Formula & Space group & observed & Theory & Remark & Result \\
\hline
rhombohedral Hf$_2$C & R-3m, No. 166 & - & r²SCAN & - & calculated band gap 0.00 eV \\
Ca3SnS4 & Pmmm & - & HSE06 & - & formation energy -1.82 eV per atom \\
RbNa3Mg4F12 & Pmn21 & - & r²SCAN & - & formation energy -3.49 eV per atom \\
InGeSbO6 & P312 & - & r²SCAN & - & calculated band gap 2.42 eV \\
trigonal LiCuZnS$_2$ & P3m1, No. 156 & - & r²SCAN & - & static dielectric constant 19.8 \\
hexagonal Sm$_3$AgSiSe$_4$S$_3$ & P6$_3$, No. 173 & - & r2SCAN+rVV10 & 4f moments left out & magnetic moment 0.00 μB per atom \\
orthorhombic Sr$_2$GaSn & Pmc2$_1$, No. 26 & - & r²SCAN & - & density 4.58 g/cm³; cohesive energy 3.08 eV/atom \\
cubic CePdZnIn & F-43m, No. 216 & - & PBE & - & density 8.54 g/cm³; energy above competing phases 60 meV/atom; cohesive energy 3.40 eV/atom; states at Fermi level 1.37 per eV per atom \\
trigonal ordered Zr$_{0.5}$Ti$_{0.5}$Nb$_2$ & P-3m1, No. 164 & - & r²SCAN & - & logarithmic mean energy of the phonons that couple in r2SCAN 13.1 meV; London penetration depth without defects in r2SCAN 67 nm; coherence length without defects in r2SCAN 12 nm; spread of the superconducting gap over the Fermi surface in r2SCAN 18 %; product of λ and the phonons' mean square energy in r2SCAN 310 meV² \\
tetragonal ScCuP$_2$ & P4/nmm, No. 129 & - & r2SCAN+rVV10 & - & calculated band gap 0.00 eV \\
tetragonal RhIr$_3$Al$_4$ & P4/mmm, No. 123 & - & PBEsol & - & phonon-limited resistivity at 300 K along the best direction 4.86 μΩ cm; ratio of the highest to the lowest resistivity by direction 1.01; resistivity at 300 K of a square wire 8 nm wide 34.4 μΩ cm \\
rhombohedral Sr$_4$ON$_2$ & R-3m, No. 166 & - & r2SCAN+rVV10 & - & magnetic moment 0.00 μB per atom \\
CaTl3 & Pm-3m & volume = 27.54 Å³/atom (diffraction) & r²SCAN & - & volume 28.0 Å³ per atom \\
BaYCuTe3 & Cmcm & - & r²SCAN & - & hole mass in the heaviest direction 0.952 mₑ; holes' distance to the next band at their edge 0.05 eV; complexity factor of the electrons 1.2 \\
hexagonal LaPd$_6$B$_2$ & P6/mmm, No. 191 & - & r²SCAN & - & formation energy -0.54 eV per atom \\
cubic MgRh$_2$Si & Fm-3m, No. 225 & - & PBEsol & - & magnetic moment 0.00 μB per atom \\